First-principles data

| Formula | Space group | System | Method | Remark | Result | experimental value |
|---|---|---|---|---|---|---|
| rhombohedral lanthanum gallate | - | fixed GdGaO3 cell | DFT-r2SCAN | - | calculated smallest direct gap 5.077 eV | unstrained LaGaO3 (Pnma): band gap 4.4 eV |
| 6H-SiC | P63mc | - | DFT-HSE06 | - | calculated band gap 2.98 eV | band gap 3.0 eV (6H, 300 K) |
| 2H-copper aluminum oxide | P6_3/mmc, No. 194 | [0001] axis strained uniaxially by -4.5% | rigid-ion Morse (force field) | - | volume 9.6 Å³/atom | unstrained CuAlO2 (P63/mmc): volume 9.99 Å³/atom (diffraction) |
| TiSiO4 (titanium orthosilicate) | C2, No. 5 | - | MACE-MPA-0+D3(BJ) (machine-learned potential) | - | lowest optical phonon at the zone centre (negative if imaginary) 18.94 cm⁻¹ | - |
| HfTaV4N6 | P3m1, No. 156 | -0.8% (10-10) biaxial strain | DFT-r2SCAN | - | volume 9.4 Å³/atom | - |
| FeCo3PdNi3 | P-4m2, No. 115 | [001] axis strained uniaxially by -1.2% | PW91 | - | net magnetic moment 1.21 μB/atom | - |
| WN (tungsten mononitride) | P6_3mc, No. 186 | - | SevenNet-l3i5 (machine-learned potential) | without LO-TO splitting | highest zone-center phonon frequency 701 cm-1 | - |
| B2CS | R3m | at 4.5 GPa | DFT (LDA) | - | volume 8.6 Å³/atom | - |
| ordered Sn0.3Ge0.4Si0.3 | Cm, No. 8 | +3% (11-20) biaxial strain | GFN1-xTB (tight binding) | - | volume 26.5 Å³/atom | - |
| Ga | - | sheet | DFT-PBEsol | - | mean distance to the nearest neighbour 2.619 Å; height between the outermost atoms 2.619 Å; lattice constant a 2.844 Å; lattice constant b 4.571 Å; mean distance from the Ga site to its 3 nearest neighbours 2.667 Å | - |
| GeS | R3m | -4.5% biaxial strain in the (0001) plane, other dimensions held | RPBE | doubtful: it relaxed to a cell whose proportions differ from the given one's by over 8% | energy relative to the unstrained cell 35.16 meV/atom; mean in-plane stress, positive in tension -5.968 GPa | - |
| ordered Ge0.5Si1.5C3 | Cm, No. 8 | - | DFT-PBE | - | shortest distance from Ge to its first shell of neighbours 2.207 Å; longest distance from Ge to its first shell of neighbours 2.426 Å | - |
| Mg2STe | P3m1 | +2.4% biaxial strain in the (11-20) plane | DFT-PBE | without LO-TO splitting | highest zone-center phonon frequency 318 cm-1 | - |
| Sr2CaOsO6 | Fm-3m | - | DFT-PBEsol | - | formation energy -2.30 eV/atom | - |
| CuO (cupric oxide) | - | isolated sheet | DFT-PBEsol | - | mean distance to the nearest neighbour 1.923 Å; height between the outermost atoms 0.497 Å; lattice constant a 3.814 Å; mean distance from the Cu site to its 4 nearest neighbours 1.923 Å | - |
| PtNi4Zn5 | C2/m, No. 12 | [100] axis strained uniaxially by -3% | DFT-PBE | doubtful | density of states at the Fermi level 0.257 states/eV per atom | - |